DFT results

OsSiS (space group Pmn21) by HSE06 -> theoretical band gap 1.47 eV
ε-vanadium oxyphosphate (space group Cc) by HSE06 -> theoretical band gap 3.30 eV
wurtzite mercuric selenide (space group P6₃mc) by r2SCAN+D4 -> theoretical band gap 0.00 eV [experiment: HgSe (F-43m): band gap 0.0 eV (zero-gap material)]
Al₂TeSe₄ (space group I4/m) by HSE06 -> theoretical band gap 2.19 eV
zirconium hydride (Zr₂H) (space group Pn-3m) by PBEsol -> theoretical band gap 0.00 eV
barium nickel telluride (BaNiTe₂) (space group Cmcm) by HSE06 -> theoretical band gap 0.40 eV
ordered Ga₀.₅Al₀.₅N (space group P3m1) by HSE06 -> theoretical band gap 4.20 eV
cesium silver cadmium telluride (CsAgCdTe₂) (space group Pnma) by HSE06+D3 -> theoretical band gap 1.33 eV
lithium magnesium bismuth selenide (Li₃MgBiSe) (space group R3m) by HSE06 -> theoretical band gap 1.45 eV
K8NbMo7O24 (space group Pm-3m) by r2SCAN -> theoretical band gap 0.00 eV
Hf₂GeN₄ (space group Fd-3m) by HSE06 -> theoretical band gap 0.00 eV
Zr₂O₃S (space group P4/nmm) by HSE06 -> theoretical band gap 2.75 eV
Pt2SiS6 (space group Pnnm) by TASK -> theoretical band gap 0.00 eV
ZnInPS (space group R3m) by r2SCAN -> theoretical band gap 1.24 eV
barium bismuth sulfide (Ba₄Bi₂S) (space group Pbam) by HSE06 -> theoretical band gap 0.60 eV
InSb₂S₄I (space group C2/m) by HSE06 -> theoretical band gap 1.43 eV
silver aluminum diselenide (space group P2₁3) by HSE06 -> theoretical band gap 1.35 eV [experiment: AgAlSe2 (I-42d): band gap 2.5 eV]
Cd₂InAsS₂ (space group Cmc2₁) by HSE06 -> theoretical band gap 1.56 eV
beryllium boride (Be₇B) (space group Fm-3m) by PBEsol -> theoretical band gap 0.00 eV
Lu₄HfGe₂O₁₂ (space group Pmmn) by HSE06 -> theoretical band gap 5.94 eV
mercury zinc beryllium telluride (HgZn₂Be₇Te₁₀) (space group C2) by HSE06 -> theoretical band gap 2.40 eV
rubidium rhenium oxide (Rb₃ReO₅) (space group P2₁) by r2SCAN0 -> theoretical band gap 5.39 eV
barium aluminum niobium oxide (Ba₄AlNbO₈) (space group Cmmm) by r2SCAN -> theoretical band gap 3.12 eV
niobium ruthenium boride (Nb₂RuB₂) (space group P4/mnc) by HSE06 -> theoretical band gap 0.00 eV